DFT results

Crystal  Symmetry  Case  experiment  Method  Result
CaCdPH  P6_3mc  -  -  r2SCAN  lattice parameter along the a axis 4.238 angstrom; unit-cell edge length c 9.781 angstrom; ρ 4.027 g/cc; average nearest-neighbour interatomic distance 2.198 angstrom
CaHOF  R3m  -  -  r2SCAN  lattice parameter along the a axis 3.576 angstrom; unit-cell edge length c 14.83 angstrom; ρ 2.308 g/cc; average nearest-neighbour interatomic distance 1.524 angstrom; shortest H–neighbor distance in the first coordination shell 0.969 angstrom; longest H bond length in the first coordination shell 0.969 angstrom
Ga2Al5As2Sb5  R3m  -1.2% uniaxial strain along [0001]  -  HSE06  lattice parameter along the a axis 4.270 angstrom; unit-cell edge length c 72.25 angstrom; ρ 4.511 g/cc; average nearest-neighbour interatomic distance 2.570 angstrom; shortest Ga–neighbor distance in the first coordination shell 2.460 angstrom; longest Ga bond length in the first coordination shell 2.633 angstrom
B19 WIr  Pmma  +0.75% biaxial strain in the (100) plane  WIr (Pmma): a = 4.452, b = 2.76, c = 4.811 Å (diffraction, on the paper's own axes)  r2SCAN  lattice parameter along the a axis 4.436 angstrom; lattice constant b 2.787 angstrom; unit-cell edge length c 4.863 angstrom; ρ 20.78 g/cc; average nearest-neighbour interatomic distance 2.719 angstrom; shortest Ir–neighbor distance in the first coordination shell 2.719 angstrom
LiScAuGa  F-43m  -  -  r2SCAN  lattice parameter along the a axis 6.380 angstrom; ρ 8.149 g/cc; average nearest-neighbour interatomic distance 2.763 angstrom
Ra3SrO4  Cmmm  -  -  r2SCAN  lattice parameter along the a axis 7.928 angstrom; lattice constant b 11.18 angstrom; unit-cell edge length c 3.955 angstrom; ρ 7.859 g/cc; average nearest-neighbour interatomic distance 2.747 angstrom
HCl (hydrogen chloride)  Cmc2_1  external pressure of 1 GPa  HCl (Cmc21): a = 5.826 Å (powder, 92.4 K, X-ray diffraction, on the paper's own axes); HCl (rhombic, Cmc21) at ambient pressure: density 1.507 g/cm³ (81 K)  HSE06+D3  lattice parameter along the a axis 5.788 angstrom; lattice constant b 4.797 angstrom; unit-cell edge length c 5.155 angstrom; ρ 1.692 g/cc; average nearest-neighbour interatomic distance 1.295 angstrom; average first-shell bond length around the Cl site 1.295 angstrom
Br2ICl  C2/m  biaxially strained by +3% in the (001) plane  -  HSE06+D3  lattice parameter along the a axis 17.61 angstrom; lattice constant b 7.371 angstrom; unit-cell edge length c 4.957 angstrom; ρ 3.496 g/cc; average nearest-neighbour interatomic distance 2.507 angstrom; shortest Br–neighbor distance in the first coordination shell 2.377 angstrom
SeOF2 (seleninyl difluoride)  Pca2_1  external pressure of 8 GPa  SeOF2 (Pca21): a = 5.65, b = 7.46, c = 6.24 Å (diffraction, on the paper's own axes)  r²SCAN+D3(BJ)  lattice parameter along the a axis 5.103 angstrom; lattice constant b 6.899 angstrom; unit-cell edge length c 5.645 angstrom; ρ 4.443 g/cc; average nearest-neighbour interatomic distance 1.686 angstrom; shortest F–neighbor distance in the first coordination shell 1.724 angstrom
GaAl3P3Sb  Cm  -  -  HSE06  lattice parameter along the a axis 14.80 angstrom; lattice constant b 3.984 angstrom; unit-cell edge length c 6.893 angstrom; ρ 3.371 g/cc; average nearest-neighbour interatomic distance 2.408 angstrom; cell angle beta (conventional cell) 117.7 degrees
SnCd4Se5  I-4  -  -  r2SCAN  lattice parameter along the a axis 9.860 angstrom; unit-cell edge length c 6.283 angstrom; ρ 5.237 g/cc; average nearest-neighbour interatomic distance 2.685 angstrom; shortest Se–neighbor distance in the first coordination shell 2.661 angstrom; longest Se bond length in the first coordination shell 2.895 angstrom
WN (tungsten mononitride)  Pm-3m  -  WN (phase not stated): density 15940 kg/m³  r2SCAN  lattice parameter along the a axis 4.101 angstrom; ρ 14.29 g/cc; average nearest-neighbour interatomic distance 2.050 angstrom
HfZr2N  C2  uniaxially strained by +1% along [100]  -  r2SCAN  lattice parameter along the a axis 5.665 angstrom; lattice constant b 9.750 angstrom; unit-cell edge length c 5.235 angstrom; ρ 8.613 g/cc; average nearest-neighbour interatomic distance 2.251 angstrom; shortest Hf–neighbor distance in the first coordination shell 2.235 angstrom
NaLiGa2Se4  I-4  -  -  r2SCAN  lattice parameter along the a axis 6.267 angstrom; unit-cell edge length c 10.26 angstrom; ρ 3.998 g/cc; average nearest-neighbour interatomic distance 2.487 angstrom
K2NaAuO  P4/mmm  -  -  HSE06  lattice parameter along the a axis 5.389 angstrom; unit-cell edge length c 4.503 angstrom; ρ 3.989 g/cc; average nearest-neighbour interatomic distance 2.681 angstrom
BaPd2P4  I4/mmm  -  a = 6.831, c = 5.936 Å (single crystal, single-crystal X-ray diffraction)  r2SCAN  lattice parameter along the a axis 6.844 angstrom; unit-cell edge length c 5.963 angstrom; ρ 5.636 g/cc; average nearest-neighbour interatomic distance 2.418 angstrom